Compound & Space group & System & Method & Remark & Cell volume per atom [Å³/atom] & expt. \\
\hline
BaMgF4 & Cmc21 & - & PBEsol & - & 14.5 & volume 14.50 Å³/atom (200 K, diffraction) \\
Sr-Ca-Pt-Ga compound SrCaPt$_2$Ga & C2 & - & HISS & - & 22.6 & - \\
W-Mn compound W$_3$Mn & Cmmm & - & AM05 & - & 14.4 & - \\
D019 YMg3 & P63/mmc & - & PBEsol & - & 24.4 & - \\
MnAl2 & P6/mmm & - & rSCAN & not the ground state & 15.1 & - \\
MgCdSi$_2$P$_4$ & I$\bar{4}$ & - & PET-OMAD-S (machine-learned potential) & - & 20.8 & - \\
Y-Ru-In compound YRuIn$_5$ & P4/mmm & - & PET-MAD-S 1.6 (machine-learned potential) & - & 22.9 & - \\
W-Rh-Al compound W$_2$RhAl & I4/mmm & - & PBEsol & - & 14.7 & - \\
rhenium diboride & P6$_3$/mmc & - & HISS & - & 8.7 & - \\
Cu-Sn compound CuSn & P2$_1$/m & - & BEEF-vdW & - & 19.4 & CuSn (P63/mmc): volume 19.33 Å³/atom (diffraction) \\
Ta-Zn-Pd compound Ta$_4$ZnPd$_5$ & Cmmm & - & PET-OMat-S (machine-learned potential) & - & 16.1 & - \\
magnesium nickel antimonide MgNi$_2$Sb & Immm & - & MACE-MPA-0 (machine-learned potential) & - & 14.9 & MgNi2Sb (Fm-3m): volume 13.84 Å³/atom (diffraction) \\
yttrium silicide Y$_3$Si & Pm$\bar{3}$m & - & PBEsol & - & 24.1 & - \\
Ti3SeS5 & R3 & - & HSE06+D3(BJ) & - & 18.3 & - \\
cuprite (copper(I) oxide) & - & -3% [110] uniaxial strain & PBEsol & - & 12.5 & unstrained Cu2O (Pn-3m): volume 12.96 Å³/atom (diffraction) \\
Ta-Nb-Mo compound Ta$_2$NbMo$_3$ & R$\bar{3}$m & - & OFR2 & - & 17.1 & - \\
Ga2AlP3 & P3m1 & -1% biaxial strain in the (0001) plane & r2SCAN & - & 20.0 & - \\
niobium vanadium oxide NbVO$_5$ & Ama2 & - & r2SCAN+D3(BJ)-ATM & - & 20.1 & - \\
sodium cesium niobium oxide Na$_2$CsNbO$_4$ & I$\bar{4}$2m & - & r2SCAN & - & 17.9 & - \\
magnesium strontium zinc nitride MgSrZnN$_2$ & I4mm & - & PBEsol & - & 16.0 & - \\
HfTi3N4 & Pmmm & - & PET-OMAD-S (machine-learned potential) & - & 9.9 & - \\
Mg-Pd-In compound Mg$_3$Pd$_3$In & R$\bar{3}$m & - & r2SCAN+SOC & - & 18.1 & - \\
magnesium zinc nitride MgZn$_2$N$_2$ & P$\bar{3}$m1 & under biaxial strain of -1% in the (0001) plane & PBEsol & - & 10.7 & - \\
Ge$_5$S$_2$Se$_2$Te & R3m & - & PBEsol & doubtful: it relaxed to a cell whose proportions differ from the given one's by over 8% & 21.6 & - \\